First-principles data

According to optB86b-vdW, a neutral vacant Zr site in tetragonal ordered Zr$_{0.5}$Ti$_{0.5}$O$_2$ [I4$_1$md, #109] (calculated in a cell of 36 atoms) (remark: doubtful: the moment doesn't fit the electron count, so bands are partly filled on this k-mesh) has a calculated max. energy gap near E$_F$ of 1.773 eV and a calculated energy of the lowest unoccupied state relative to the highest occupied state of 0.000 eV. Experiment gives undoped Zr0.5Ti0.5O2 (alloy, Pbcn) a band gap of 3.65 eV (diffuse reflectance at room temperature).
At the HSE06 hybrid DFT level, P replacing O (6-fold site) in cubic Ca$_6$SnO$_8$ [Fm-3m, #225] (site fraction 1/16) shows a calculated max. energy gap near E$_F$ of 2.391 eV, a calculated energy of the lowest unoccupied state relative to the highest occupied state of 0.000 eV, a total spin magnetic moment of the cell of 1 μB and a largest local magnetic moment (spin contribution) of 0.354 μB.
At the HLE17 level, brownmillerite Sr$_2$In$_2$O$_5$ shows a calculated max. energy gap near E$_F$ of 2.010 eV and a calculated energy of the lowest unoccupied state relative to the highest occupied state of 2.010 eV.
According to r2SCAN meta-GGA, Na2LiIrCl6 [R3] has a calculated max. energy gap near E$_F$ of 2.641 eV and a calculated energy of the lowest unoccupied state relative to the highest occupied state of 2.641 eV.
According to DFT (PBEsol), a neutral Ga interstitial in cubic GaAl$_6$BN$_8$ [F-43m, #216] (calculated in a cell of 32 atoms) has a calculated max. energy gap near E$_F$ of 2.060 eV and a calculated energy of the lowest unoccupied state relative to the highest occupied state of 0.000 eV.
According to DD-PBE0, monoclinic MgCdSn$_4$O$_6$ [Cm, #8] has a calculated max. energy gap near E$_F$ of 2.264 eV and a calculated energy of the lowest unoccupied state relative to the highest occupied state of 2.264 eV.
According to HSE06 hybrid DFT, Gd replacing Ag in chalcopyrite silver indium telluride (site fraction 1/8) (remark: doubtful: the k-mesh, or the interpolation on it, may be too coarse) has a calculated max. energy gap near E$_F$ of 0.747 eV. Measurements on undoped AgInTe2 (I-42d) find a band gap of 0.96 eV.
At the EV93 level, orthorhombic iron disilicide [Cmce, #64] shows a calculated max. energy gap near E$_F$ of 0.822 eV and a calculated energy of the lowest unoccupied state relative to the highest occupied state of 0.822 eV. Measurements on it find a band gap of 0.89 eV (β, direct, optical absorption).
According to r2SCAN0, a neutral Se-on-Te antisite defect (site 1 of 2) in hexagonal W$_2$MoSe$_2$Te$_4$ [P-6m2, #187] (calculated in a cell of 36 atoms) has a calculated max. energy gap near E$_F$ of 0.848 eV and a calculated energy of the lowest unoccupied state relative to the highest occupied state of 0.848 eV.
According to DFT-LDA, beta-GaSe [P63/mmc] has a calculated max. energy gap near E$_F$ of 0.384 eV and a calculated energy of the lowest unoccupied state relative to the highest occupied state of 0.384 eV. In experiments on it, the band gap is 2.0 eV.
At the DFT (PBEsol) level, a neutral O interstitial defect in tetragonal Al$_8$NP$_7$ [P-4m2, #115] (calculated in a cell of 64 atoms) shows a calculated max. energy gap near E$_F$ of 0.884 eV and a calculated energy of the lowest unoccupied state relative to the highest occupied state of 0.884 eV.
According to TM, a neutral vacant In site (site 2 of 2) in rhombohedral SrIn$_2$SnO$_6$ [R3, #146] (calculated in a cell of 40 atoms) has a calculated max. energy gap near E$_F$ of 1.600 eV and a calculated energy of the lowest unoccupied state relative to the highest occupied state of 0.000 eV.
At the DD-r2SCANH level, a neutral Al-on-As antisite defect (site 2 of 4) in orthorhombic Ga$_2$Al$_3$PAs$_4$ [Imm2, #44] (calculated in a cell of 30 atoms) (remark: doubtful: the moment doesn't fit the electron count, so bands are partly filled on this k-mesh) shows a calculated max. energy gap near E$_F$ of 0.382 eV, a calculated energy of the lowest unoccupied state relative to the highest occupied state of 0.000 eV, a total spin magnetic moment of the cell of 1.75 μB and a largest local magnetic moment (spin contribution) of 0.258 μB.
At the HSEsol level, a two-dimensional crystal of InSe$_2$ shows a calculated max. energy gap near E$_F$ of 1.296 eV and a calculated energy of the lowest unoccupied state relative to the highest occupied state of 1.296 eV.
At the evGW@r2SCAN level, Li2In2STe3 [C2] shows a calculated max. energy gap near E$_F$ of 2.679 eV and a calculated energy of the lowest unoccupied state relative to the highest occupied state of 2.679 eV.
According to HISS, monoclinic SrNb$_2$V$_2$O$_{11}$ [Cm, #8] has a calculated max. energy gap near E$_F$ of 4.458 eV and a calculated energy of the lowest unoccupied state relative to the highest occupied state of 4.458 eV. As measured, it has a band gap of 2.01 eV (powder, UV-vis diffuse reflectance).
At the DD-r2SCANH level, P replacing O (site 4 of 4) in monoclinic lithium indium tungstate [C2/c, #15] (site fraction 1/32) shows a calculated max. energy gap near E$_F$ of 2.972 eV, a calculated energy of the lowest unoccupied state relative to the highest occupied state of 2.972 eV, a total spin magnetic moment of the cell of 1 μB and a largest local magnetic moment (spin contribution) of 0.481 μB.
According to r2SCAN0, monoclinic lanthanum oxyorthosilicate [P2$_1$/c, #14] has a calculated max. energy gap near E$_F$ of 7.196 eV and a calculated energy of the lowest unoccupied state relative to the highest occupied state of 7.196 eV. As measured, La2SiO5 (P21/c) has an optical gap of 4.94 eV (undoped, indirect-allowed Tauc plot, diffuse reflectance).
At the HSE06 hybrid DFT level, zinc blende gallium phosphide [F-43m, #216] shows a calculated max. energy gap near E$_F$ of 2.355 eV and a calculated energy of the lowest unoccupied state relative to the highest occupied state of 2.355 eV. As measured, it has a band gap of 2.25 eV (p-type).
According to DFT (PBEsol), a neutral Bi vacancy in BaCuBiTe3 [P-1] (36-atom cell) has a calculated max. energy gap near E$_F$ of 0.995 eV and a calculated energy of the lowest unoccupied state relative to the highest occupied state of 0.000 eV.
According to r2SCAN meta-GGA, Lu substituting for Ba (7-fold site) in orthorhombic Ba2SiO4 [Pnma] (1 in 8) has a calculated max. energy gap near E$_F$ of 5.013 eV and a calculated energy of the lowest unoccupied state relative to the highest occupied state of 0.000 eV.
According to optPBE-vdW, a neutral vacant Ga site (site 1 of 6) in triclinic InGa$_3$TeSe$_3$ [P1, #1] (calculated in a cell of 32 atoms) (remark: doubtful) has a calculated max. energy gap near E$_F$ of 0.232 eV.
At the vdW-DF3-opt2 level, a neutral vacant Pb site in trigonal PbCd$_2$STe$_2$ [P3m1, #156] (calculated in a cell of 24 atoms) shows a calculated max. energy gap near E$_F$ of 0.705 eV and a calculated energy of the lowest unoccupied state relative to the highest occupied state of 0.000 eV.
According to r2SCAN+D3(BJ)-ATM, a neutral S-on-Te antisite defect (site 1 of 3) in monoclinic In$_8$Te$_3$Se$_4$S [Pm, #6] (calculated in a cell of 32 atoms) has a calculated max. energy gap near E$_F$ of 0.738 eV and a calculated energy of the lowest unoccupied state relative to the highest occupied state of 0.738 eV.
According to DFT-LDA, a neutral I interstitial in trigonal Ca$_2$PbI$_6$ [P-31m, #162] (calculated in a cell of 27 atoms) has a calculated max. energy gap near E$_F$ of 1.530 eV and a calculated energy of the lowest unoccupied state relative to the highest occupied state of 0.000 eV.
According to HSE06+D3(BJ), HfPt4S4Se6 [Cm] has a calculated max. energy gap near E$_F$ of 0.735 eV and a calculated energy of the lowest unoccupied state relative to the highest occupied state of 0.735 eV.
At the N12-SX level, monoclinic In$_4$Al$_3$As$_6$Sb [Cm, #8] shows a calculated max. energy gap near E$_F$ of 0.936 eV and a calculated energy of the lowest unoccupied state relative to the highest occupied state of 0.936 eV.
According to HSE06 hybrid DFT, F replacing N in rhombohedral Al$_6$C$_3$N$_2$ [R-3m, #166] (site fraction 1/8) has a calculated max. energy gap near E$_F$ of 0.776 eV and a calculated energy of the lowest unoccupied state relative to the highest occupied state of 0.776 eV.
At the HSE06 hybrid DFT level, a neutral vacant O site (site 1 of 3) in monoclinic KCrC$_4$H$_4$O$_{10}$ [C2/m, #12] (calculated in a cell of 40 atoms) shows a calculated max. energy gap near E$_F$ of 4.036 eV, a calculated energy of the lowest unoccupied state relative to the highest occupied state of 4.036 eV, a total spin magnetic moment of the cell of 6 μB and a largest local magnetic moment (spin contribution) of 2.583 μB.
According to HSE06 hybrid DFT, Si replacing P in a sheet of P$_2$WO$_8$ (site fraction 1/6) (remark: doubtful: differences from other cells or methods may come from unequal k-meshes, smearings or other settings) has a calculated max. energy gap near E$_F$ of 1.908 eV, a calculated energy of the lowest unoccupied state relative to the highest occupied state of 1.908 eV and a largest local magnetic moment (spin contribution) of 0.718 μB.
At the HSE12 level, a neutral vacant Sn site (site 5 of 5) in monoclinic Mg$_3$Sn$_5$O$_8$ [Pm, #6] (calculated in a cell of 32 atoms) (remark: doubtful) shows a calculated max. energy gap near E$_F$ of 0.784 eV.
At the HSE06 hybrid DFT level, a neutral vacant Se site (site 1 of 3) in monoclinic ordered GeSe$_{0.75}$Te$_{0.25}$ [Pm, #6] (calculated in a cell of 32 atoms) shows a calculated max. energy gap near E$_F$ of 0.661 eV and a calculated energy of the lowest unoccupied state relative to the highest occupied state of 0.661 eV.